* MnVN2 [R-3m], (11-20) surface, 7.2 Å film: revPBE electron work function 3.8 eV
* NaCl-type ScP, (001) surface plane, 10.5 Å thick layer: vdW-DF-cx electron work function 4.3 eV
* NiPS3 [C2/m], sheet, 1 layer: DFT (LDA) (remark: not the ground state) electron work function 5.3 eV
* WMoGeSi3 [P4mm], (110) surface, 9.2 Å film: DFT (PBE) electron work function 4.3 eV
* InLiO [P4/mmm], (110) surface, 6.2 Å film: DFT (PBE) electron work function 3.7 eV
* BaCu [P63/mmc], (10-10) surface, 11.7 Å film: DFT (PBE) electron work function 2.6 eV [lab value: BaCu (P63/mmc): work function = 2.5 eV]
* ScCoTe [F-43m], (110) surface plane, 6.3 Å thick layer: DFT (PBEsol) electron work function 3.6 eV
* Zr3MoC4 [C2/m], (010) surface plane, 6.5 Å thick layer: r2SCAN+rVV10 electron work function 3.6 eV
* 4H(b)-TaSe2, sheet, 1-layer slab: DFT (r2SCAN) electron work function 4.7 eV
* Li2GaPTe [P4/mmm], (110) surface plane, 7.7 Å thick layer: DFT (PBE) electron work function 4.5 eV
* Rb2SbCl6, (111) film, thickness of about 12 Å, with substitution of the outermost Rb by Cs: WC electron work function 4.9 eV
* silver subfluoride (Ag2F) [P-3m1], (11-20) surface, 4.4 Å film: DFT (PBEsol) electron work function 4.5 eV
* Ca2GaSn [Amm2], (010) surface, 6.8 Å film: DFT (LDA) electron work function 3.4 eV
* ZrN, (10-10) film, thickness of about 8 Å, with substitution of the outermost Zr by Ta: DFT (r2SCAN) electron work function 3.8 eV
* Fe2PtPd [I4/mmm], (100) surface plane, 5.7 Å thick layer: DFT (PBEsol) electron work function 4.9 eV
* CoFe [Imma], (001) surface plane, 15.9 Å thick layer: DFT (PBEsol) electron work function 5.0 eV
* TaMoCo2 [Pmmm], (110) surface plane, 6.5 Å thick layer: DFT (PBE) electron work function 4.4 eV
* BiSb3O4Br4, Pb substituting for Sb (site 2 of 2) in a sheet, 1 in 6: DFT (r2SCAN) (remark: doubtful) electron work function 6.8 eV
* PdSb2 [Pa-3], (001) surface, 6.5 Å film: vdW-DF-C09 (remark: doubtful) electron work function 4.6 eV
* ZrSiSe [P4/nmm], (100) surface plane, 12.6 Å thick layer: DFT (PBEsol) electron work function 4.6 eV
* Cr [Im-3m], (111) surface, 11.4 Å film: DFT (PBEsol) electron work function 4.2 eV [lab value: Cr (bcc, Im-3m): work function = 4.6 eV]
* TiVO4 [I-4m2], (100) surface plane, 5.7 Å thick layer: DFT (PBE) electron work function 4.7 eV
* PdNi [R-3m], (10-10) surface plane, 5.4 Å thick layer: DFT (LDA) electron work function 5.0 eV
* CrFeAs [P4/nmm], (100) surface plane, 3.6 Å thick layer: DFT (PBEsol) electron work function 4.7 eV